DFT results

* NiY2O4 [No. 64]: PBE+U volume 12 Å³ per atom
* Ti2W7 [P-3m1], +2.4% uniaxial strain along [1-100]: MACE-MPA-0 (machine-learned potential) volume 16 Å³ per atom
* PtCaO3 [No. 194]: DFT (PBEsol) volume 13 Å³ per atom [experimental value: PtCaO3 (Cmcm): volume 11.40 Å³/atom (diffraction)]
* Pb4SSe2Te [No. 119]: PET-MAD-S 1.6 (machine-learned potential) volume 30 Å³ per atom